Simulation summary

compound	system	method	theoretical E_g^dir [eV]	experiment
zinc blende AlN	+1.5% [001] uniaxial strain	evGW@r2SCAN	6.692	AlN (F-43m): smallest direct gap 5.93 eV (film, spectroscopic ellipsometry)